Computed values

(1 1 0) rocksalt AgCl surface in Fm-3m, 3.9-Å-thick slab
functional: HSE06@PBE
calculated minimum vertical band gap: 3.214 eV
measured: bulk AgCl (Fm-3m): smallest direct gap = 5.1 eV (roughly, at an unstated temperature, from the absorption edge)

(0 1 0) Ag3O4 surface in P21/c, 13.9-Å-thick slab
functional: DFT (PBE)
surface energy γ: 0.90 J/m²

BaTaSbO6 in P312, neutral oxygen interstitial, 27-atom cell, μ_i = μ_i(pure element)
functional: DFT (PBEsol)
formation energy: 0.71 eV

CoMn in Pm-3m, (110) surface, 6.0 Å film
functional: DFT (PBE)
density of states N(E) averaged over approximately E_F ± 0.2 eV: 1.140 states/eV per atom
spin polarisation of the electronic states near the Fermi level: 24.17 %
largest on-site spin moment: 3.138 μ_B

(0 1 0) IrPtO4 surface in Cmmm, 6.5-Å-thick slab
functional: DFT (PBE)
surface energy γ: 1.23 J/m²

(11-20) InAlCTe surface in R3m, 3.9-Å-thick slab
functional: HSE06@PBE
calculated E_gap: 2.15 eV

SrMn2As2 in P-3m1, neutral arsenic-site vacancy, (0001) biaxial strain ε = -1.6% (indexed on the ordered crystal's axes), 30 atoms per cell, elemental reference states
functional: DFT (PBE)
formation energy: 3.44 eV

(1 1 0) ZnCdTe2 surface in I-42d, 6.7-Å-thick slab
functional: DFT (PBEsol)
conduction band minimum below the vacuum level: 3.68 eV

Mo2GaC MAX phase in P63/mmc, tin replacing gallium, (0001) biaxial strain ε_∥ = +1.2% (ordered-cell indexing), 12.5% Sn
functional: DFT (LDA)
density of states N(E) averaged over approximately E_F ± 0.4 eV: 0.577 states/eV per atom

WMoSe3Te in C2/m
functional: MACE-MPA-0+D3(BJ) (machine-learned potential)
K_0: 63 GPa

BaTiO3 in Amm2, neutral Ti vacancy, 30-atom cell, from the pure elements
functional: DFT (PBE)
formation energy: 13.87 eV

(1 1 0) Mg2CdZnO4 surface in P4mm, 6.6-Å-thick slab
functional: DFT (PBEsol)
⟨d_NN⟩: 2.100 angstrom
slab thickness between the outermost nuclei: 4.809 angstrom
shortest interatomic distance: 2.035 angstrom

SnTe in R-3m, isolated sheet, layer count 2
functional: HSEsol
remark: doubtful: the step to a band edge, which was taken from another method's bands, may not hold here
E_vac − E_VBM: 4.46 eV

(11-20) Mg3ZnS4 surface in P-6m2, 10.6-Å-thick slab
functional: DFT (PBEsol)
⟨d_NN⟩: 2.391 angstrom
slab thickness between the outermost nuclei: 8.796 angstrom
shortest interatomic distance: 2.269 angstrom

MgZnSiS4 in Imma
functional: DFT (PBEsol)
remark: doubtful
mean clamped-ion dielectric constant: 6.914
directionally averaged long-wavelength refractive index: 2.629

CuGaW2O8 in P2, neutral copper-on-tungsten antisite (6-fold site), supercell of 24 atoms
functional: DFT (PBEsol)
total spin magnetic moment of the cell: 0.971 μ_B
largest on-site spin moment: 0.712 μ_B

(11-20) CoNiAs2 surface in P-3m1, 3.6-Å-thick slab
functional: vdW-DF-C09
E_vac − E_F: 4.87 eV

NaBiAsBr in R3m, isolated sheet, layer count 2
functional: DFT (LDA)
remark: doubtful
E_vac − E_F: 3.70 eV

(11-20) GaAl2PAs2 surface in P3m1, 4.0-Å-thick slab
functional: PET-OMat-S (machine-learned potential)
surface energy γ: 0.56 J/m²

Ga2Al3P2As3 in Cm, neutral aluminum-site vacancy (site 2 of 3), supercell of 30 atoms
functional: DFT (PBE)
remark: doubtful: the moment doesn't fit the electron count, so bands are partly filled on this k-mesh
total spin magnetic moment of the cell: 1.369 μ_B
largest on-site spin moment: 0.197 μ_B

In2AlAs2Sb in P3m1, tellurium replacing antimony, biaxially strained by -1.6% in the ordered crystal's own (0001) plane, 1 out of 4
functional: DFT (LDA)
remark: doubtful: it includes the strain energy of another functional's geometry
substitution energy E_sub: 0.03 eV

(11-20) FeCo2Ni4 surface in R-3m, 3.7-Å-thick slab
functional: DFT (PBEsol)
E_vac − E_F: 4.54 eV

GaSc2Al3N6 in Amm2
functional: RPBE
calculated largest gap near E_F: 1.691 eV
calculated electronic gap between occupied and empty levels: 1.691 eV

(0 1 0) Mg3Zn2O5 surface in Immm, 8.6-Å-thick slab
functional: PBEsol+U
remark: doubtful: it includes the strain energy of another functional's geometry
surface energy γ: 1.07 J/m²

Hg6S3Se2Te in P3m1, neutral sulfur-on-selenium antisite (site 1 of 2), 36-atom cell, μ_i = μ_i(pure element)
functional: PBE+D4
remark: doubtful: it includes the strain energy of another functional's geometry
formation energy: -0.08 eV

Mg2GeSiO6 in R3, neutral oxygen-site vacancy (site 2 of 2), 40-atom cell, μ_i = μ_i(pure element)
functional: DFT (LDA)
formation energy: 5.68 eV

AlGaN2 in P4/mmm
functional: CHGNet 0.3.0 (machine-learned potential)
AlN–GaN mixing energy (Fm-3m endmembers as reference): 26.24 meV/atom

antiperovskite Ca3PbO
functional: DFT (r2SCAN)
K_0: 58 GPa

(11-20) MgSiN2 surface in P3m1, 6.2-Å-thick slab
functional: DFT (PBE)
surface energy γ: 0.92 J/m²

V2CO2 in I-4m2
functional: DFT (LDA)
density of states N(E) averaged over approximately E_F ± 0.2 eV: 0.830 states/eV per atom
spin polarisation of the electronic states near the Fermi level: 28.06 %
largest on-site spin moment: 0.180 μ_B

Cs2Te in Pnma, (001) surface, 11.4 Å film
functional: DFT (PBEsol)
E_vac − E_VBM: 3.02 eV
measured: Cs2Te (Pnma): ionisation energy = 3.5 eV (photoemission threshold, Eg + Ea)

(0 1 0) TaNbC2 surface in C2/m, 7.9-Å-thick slab
functional: DFT (r2SCAN)
⟨d_NN⟩: 2.141 angstrom
slab thickness between the outermost nuclei: 6.318 angstrom
shortest interatomic distance: 2.079 angstrom